Computed values

| crystal | space group | system | lab value | method | remark | result |
|---|---|---|---|---|---|---|
| Mg₅ZnSc₃As₆ | R3, no. 146 | - | - | GGA-PBEsol | - | heat of formation -0.72 eV/atom |
| HfZr₂W₃N₆ | P3, no. 143 | - | - | PET-MAD-S 1.6 (machine-learned potential) | - | average volume per atom 11.7 Å3/atom |
| Sn₂HgBi₂ | P1̄, no. 2 | (100) surface, 13.2 Å thick layer | - | PET-OMAD-S (machine-learned potential) | - | surface energy per unit area 0.39 J/m2 |
| KH₄F₅ | I4₁/a, no. 88 | Se_F center (3-fold site), 1-in-20 replacement | - | GGA-PBEsol | - | a-axis length 6.415 Å; average distance from the impurity site to its closest neighbour 1.487 Å |
| Pt₅Ni₄ | C2/m, no. 12 | (100) surface, 8.0 Å thick layer | - | r²SCAN | - | work function φ 4.61 eV |
| Cr₂ZnN | Cmcm, no. 63 | - | - | r²SCAN | - | average volume per atom 10.6 Å3/atom |
| Ta3W4Mo | P4/mmm | - | - | r²SCAN+SOC | - | average DOS within approximately ±0.4 eV of the Fermi level 0.538 states/eV per atom |
| Mg₂TiAu₃ | P4/mmm, no. 123 | (101) surface, 12.1 Å thick layer | - | GGA-PBEsol | - | net spin moment 0.16 μ_B/atom |
| Fe8Ni | I4/mmm | - | - | EAM (force field) | without LO-TO splitting | highest Γ-point phonon frequency 356 cm⁻¹ |
| eulytine (bismuth orthosilicate) | - | Pd_Si center, 1-in-6 replacement | undoped Bi4Si3O12 (I-43d): optical gap = 4.35 eV (single crystal, transmission cut-off wavelength) | DD-PBE0 | doubtful | calculated largest gap near EF 2.268 eV |
| SnGe₂Si₇ | P1, no. 1 | neutral V_Ge center (site 2 of 2), 30-atom cell, chemical potentials of the pure elements | - | GGA-PBEsol | doubtful | ΔEf 2.82 eV |
| Cu2ZnSnS4 | P-42m | neutral Sn vacancy, 32-atom cell, from the pure elements | - | mBEEF | doubtful: it includes the strain energy of another functional's geometry | ΔEf 3.26 eV |